Simulation summary

Q: What does DFT (PBEsol) give for Cu3Au-type Ni₃Sn (uniaxially strained by +2.4% along [001])?
A: The average electron speed at the Fermi level is 1.526 10⁵ m/s, the E_strain is 3.736 meV/atom and the σ_uniaxial (tensile > 0) is 4.247 GPa.

Task: estimate the hybrid DFT (HSE06) result for Y₄GaScN₆ [C2/m].
Answer: formation energy -1.53 eV per atom

Task: estimate the DFT (PBEsol) result for Pb₃ZnSe₂Te₂ [Pmm2] (remark: doubtful: the gap is so narrow that the bands may be inverted).
Answer: CBM effective mass 0.17 m_0

Q: What does rVV10 give for CuGaSb [I4mm] (remark: without LO-TO splitting)?
A: The ω_max(Γ) is 118 cm⁻¹.

Q: What does hybrid DFT (HSE06) give for HgInGa₄S₈ [P-42m] (in the HgInGa₄Se₈ lattice)?
A: The density of states within about 0.4 eV of the Fermi energy is 0.208 states/eV per atom.

Task: estimate the LDA (VWN) result for MgZr4N5 [Immm] (+3% biaxial strain in the (001) plane).
Answer: calculated VBM–CBM gap 0.00 eV

Q: What does DFT-LDA give for Pb₂IrBiO₆ [R-3] (remark: doubtful: it includes the strain energy of another functional's geometry)?
A: The formation energy is -1.33 eV per atom.

Task: estimate the hybrid DFT (HSE06) result for AcCd₂BiO₆ [R3] (R3-type order, 62% pairs of dissimilar atoms).
Answer: volume per atom 14.9 Å3/atom

Task: estimate the DFT (PBEsol) result for MnHgBr₂ [C2/m] (in the MnHgCl₂ lattice).
Answer: largest local spin magnetic moment μ_spin 4.189 Bohr magnetons

Task: estimate the SOGGA result for Sr₆TaSe₈ [Fm-3m].
Answer: density of states within about 0.4 eV of the Fermi energy 0.433 states/eV per atom

Task: estimate the HSE06+D3 result for LaSeCl [Pmmn] (in the YSeCl lattice) (remark: doubtful).
Answer: CBM effective mass 0.72 m_0

Task: estimate the DFT (PBEsol) result for plutonium sesquioxide [P-3m1] (uniaxially strained by +2.4% along [11-20]).
Answer: a-axis length 3.715 Å, c 5.789 Å, crystal density 12.65 g/cm³, mean NN distance 2.308 Å, d_min(O–first shell) 2.255 Å and first-shell O bond distance (max.) 2.606 Å
Experimentally, unstrained Pu2O3 (hexagonal, P-3m1) has a density of 11.2 g/cm³ (theoretical density). Experimentally, unstrained Pu2O3 (β, hexagonal, P-3m1) has a = 3.841, c = 5.958 Å.

Task: estimate the DFT (PBEsol) result for Zr4Cu4Si3Ge [Pm].
Answer: formation energy -0.72 eV per atom

Task: estimate the DFT (PBEsol) result for rutile tantalum dioxide [P4₂/mnm] (uniaxially strained by +0.75% along [100]).
Answer: volume per atom 11.7 Å3/atom
In experiments on unstrained TaO2 (I41/a), the volume is 11.31 Å³/atom (diffraction).

Task: estimate the DFT-LDA result for TaCo₆Ti₅ [Cmmm] (at 10 GPa) (remark: doubtful).
Answer: net magnetization 0.00 μB per atom

Q: What does WC give for ordered GaTe₀.₅S₀.₅ [P4/mmm] (at 4 GPa)?
A: The density of states within about 0.2 eV of the Fermi energy is 0.336 states/eV per atom and the average electron speed at the Fermi level is 9.087 10⁵ m/s.

Q: What does vdW-DF-cx give for MgHf₃N₄ [Pm-3m]?
A: The density of states within about 0.2 eV of the Fermi energy is 0.155 states/eV per atom, the modulus of rigidity (Hill average) is 182.4 GPa, the E_Hill is 440.8 GPa, the elastic modulus C11 is 529.7 GPa, the elastic modulus C12 is 113.2 GPa and the elastic modulus C44 is 166.9 GPa.

Task: estimate the mBEEF result for SrY₃Mg₄ [P4/mmm].
Answer: volume per atom 29.5 Å3/atom

Task: estimate the SCAN+rVV10 result for Ca₄NiO₆ [R-3c].
Answer: formation energy -2.77 eV per atom

Q: What does rVV10+SOC give for α-O [C2/m] (-4.5% biaxial strain in the (100) plane, other dimensions held)?
A: The net magnetization is 1.00 μB per atom.

Q: What does DFT (r2SCAN) give for Fe₅Ga [P-3m1]?
A: The density of states within about 0.2 eV of the Fermi energy is 0.401 states/eV per atom, the spin polarization ratio near the Fermi energy is -19.10 % and the largest local spin magnetic moment μ_spin is 2.781 Bohr magnetons.

Task: estimate the PET-OMAD-S (machine-learned potential) result for RbAlP [C2/m].
Answer: volume per atom 25.1 Å3/atom

Q: What does MACE-MPA-0 (machine-learned potential) give for WAs [P4/nmm]?
A: The bulk elastic modulus is 223 GPa.

Q: What does OFR2 give for Sc₂Pd₄ZnIn [R-3m]?
A: The density of states within about 0.2 eV of the Fermi energy is 0.527 states/eV per atom.